compound; symmetry; case; method; remark; result; experiment
NiCl₂; -; free-standing 2D crystal, under an in-plane biaxial strain of -1.2%; PBE+U; -; E_vac − E_CBM 4.52 eV; -
MgO; -; -0.8% (001) biaxial strain; GGA-PBE; -; "mh* (harmonic average over directions) 0.852 m₀; E_strain 1.345 meV/atom; mean in-plane stress (negative in compression) -2.573 GPa"; -
RuNiGeSi; Pmn2₁, no. 31; uniaxial [100] strain of -2%; GGA-PBEsol; -; "E_strain 3.219 meV/atom; uniaxial stress (+ tensile, − compressive) -3.819 GPa"; -
cubic CaTiO3; Pm-3m; -; optB88-vdW; -; "ν (Hill average) 0.255; longitudinal acoustic velocity (polycrystalline average) 9.162 km s⁻¹; transverse sound velocity vt of the polycrystalline aggregate 5.254 km s⁻¹; elastic Debye temperature θD 767.1 K"; CaTiO3 (perovskite, Pnma): Poisson's ratio = 0.25, longitudinal speed of sound = 8.84 km/s (isotropic aggregate value), transverse speed of sound = 5.07 km/s (isotropic aggregate value), Debye temperature = 750 K (from elastic constants, from room-temperature mean sound velocity)
InAlN₂; P3m1, no. 156; -1% (101̄0) biaxial strain; HSE06@PBE; -; theoretical smallest valence-to-conduction band gap at the same k-point 2.103 eV; Al0.5In0.5N (alloy, wurtzite, P63mc): optical gap = 2.56 eV (film, sputtered on sapphire, degenerate n-type 10^20-10^21 cm-3, Burstein-Moss shifted)
NbW₂MoS₈; Pmm2, no. 25; -; PBE+D3(BJ); -; "lattice constant a 3.193 Å; lattice parameter b 11.97 Å; c 5.537 Å; density ρ 6.378 g/cm3; mean nearest-neighbor separation 2.411 Å; shortest center-to-vertex distance in the Mo coordination polyhedron 2.410 Å"; -
YNbO₄; P2₁, no. 4; at p = 1.5 GPa; GGA-PBEsol; -; theoretical smallest valence-to-conduction band gap at the same k-point 2.818 eV; YNbO4 (C2/c) at ambient pressure: band gap = 4.1 eV
NaNbS₃; R3c, no. 161; -; r²SCAN; without LO-TO splitting; maximum zone-center phonon frequency (no LO-TO splitting) 463 cm⁻¹; -
TaW; Cmme, no. 67; +0.5% (100) biaxial strain; EAM (force field); -; average volume per atom 16.9 Å3/atom; -
IrCuAl2; P4mm; -; PET-OMat-S (machine-learned potential); -; "single-crystal elastic constant C11 102.2 GPa; single-crystal elastic constant C12 187.7 GPa; single-crystal elastic constant C13 119.0 GPa; single-crystal elastic constant C33 289.6 GPa; single-crystal elastic constant C44 97.57 GPa"; -
TiTaRuAl; P4mm; -; GGA-PBE; -; wavenumber of the lowest-lying optical phonon at the Brillouin zone centre (negative if imaginary) 121.3 cm⁻¹; -
InSbTe₃; C2/m, no. 12; -; LDA; -; mean density of states in a window of roughly ±0.2 eV centred on EF 0.332 states/eV per atom; -
Sb₂Te₃; -; free-standing 2D crystal, -0.8% uniaxial strain along the shortest lattice vector; GGA-PBEsol; -; ionisation energy 4.92 eV; -
Ge₂MoCrSe₆; -; free-standing 2D crystal; GGA-PBE; not the ground state; "mean nearest-neighbor separation 2.450 Å; z_max − z_min of the atomic positions 3.293 Å; lattice constant a 6.446 Å; average of the 3 shortest interatomic distances from the Se site 2.557 Å"; -
Nb3CN2; P-3m1; -2.4% biaxial strain in the (0001) plane; PET-MAD-S 1.6 (machine-learned potential); -; average volume per atom 10.9 Å3/atom; -
L12 Ni₃Pt; -; -; r²SCAN; -; K0 226 GPa; -
Zn₅S₃SeTe; R3m, no. 160; -; GGA-PBE; -; heat of formation -0.67 eV per atom; -
Hf2TiNbO8; Cm; -; GGA-PBEsol; -; "density ρ 6.399 g/cm3; mean nearest-neighbor separation 1.935 Å; lattice constant a 12.78 Å; lattice parameter b 3.895 Å; c 6.821 Å; conventional unit cell angle β 106.9 degrees"; -
Na₂Te; Fm3̄m, no. 225; uniaxial [111] strain of +1.6%; GGA-PBE; -; average volume per atom 33.2 Å3/atom; unstrained Na2Te (Fm-3m): volume = 32.42 Å³/atom (diffraction)
ZrPtS₄; C2/m, no. 12; -; rVV10; without LO-TO splitting; maximum zone-center phonon frequency (no LO-TO splitting) 330 cm⁻¹; -
Sc₂GeSiO₇; Cm, no. 8; -; SevenNet-0 (machine-learned potential); without LO-TO splitting; maximum zone-center phonon frequency (no LO-TO splitting) 1040 cm⁻¹; -
Ga₂AlPAs₂; P3m1, no. 156; +1.5% (112̄0) biaxial strain, out-of-plane dimension fixed; GGA-PBEsol; -; wavenumber of the lowest-lying optical phonon at the Brillouin zone centre (negative if imaginary) 56.86 cm⁻¹; -
β-MoGe₂; -; -0.5% (001) biaxial strain; GGA-PBE; -; "lattice constant a 3.317 Å; c 8.305 Å; density ρ 8.765 g/cm3; mean nearest-neighbor separation 2.692 Å; shortest center-to-vertex distance in the Mo coordination polyhedron 2.703 Å; largest Mo–ligand distance in the first coordination shell 2.809 Å"; "unstrained MoGe2 (β, I4/mmm): a = 3.313, c = 8.195 Å (X-ray diffraction); unstrained MoGe2 (β, MoSi2 type, I4/mmm): density = 8.91 g/cm³ (calculated from X-ray cell)"
Ti₅SnAs₆; C2/m, no. 12; -; SevenNet-0 (machine-learned potential); -; "Voigt–Reuss–Hill shear modulus 38.69 GPa; VRH-averaged elastic modulus E 102.9 GPa"; -
WNbSe2Te2; P3m1; -; MACE-MPA-0 (machine-learned potential); doubtful: it includes the strain energy of another functional's geometry; heat of formation -0.45 eV per atom; -
YScAlN₃; Imm2, no. 44; uniaxial [001] strain of +1.2%; GGA-PBEsol; -; average volume per atom 11.5 Å3/atom; -
In₃PAs₂; Pmm2, no. 25; -1% (001) biaxial strain; MACE-MPA-0 (machine-learned potential); without LO-TO splitting; maximum zone-center phonon frequency (no LO-TO splitting) 313 cm⁻¹; -
Ag₂TaNbO₆; R3, no. 146; +3.6% (0001) biaxial strain, out-of-plane dimension fixed; GGA-PBEsol; -; "mean nearest-neighbor separation 2.041 Å; shortest center-to-vertex distance in the Ag coordination polyhedron 2.519 Å; largest Ag–ligand distance in the first coordination shell 2.533 Å"; -
Sc2BiO4I; P4/mmm; -; rev-vdW-DF2; -; electron effective mass m* 0.87 m₀; -
AuCuSb; P4/nmm, no. 129; -; PET-OMat-S (machine-learned potential); without LO-TO splitting; maximum zone-center phonon frequency (no LO-TO splitting) 185 cm⁻¹; -
Mo₂SiN; P4/mmm, no. 123; -; PET-OMat-S (machine-learned potential); -; wavenumber of the lowest-lying optical phonon at the Brillouin zone centre (negative if imaginary) -325.0 cm⁻¹; -
PtNi; R3̄m, no. 166; fixed PtCu cell; WC; -; magnetization M 0.50 μB/atom; unstrained PtNi (disordered, Fm-3m): saturation moment per atom = 0.25 μB (disordered, vibrating sample magnetometer)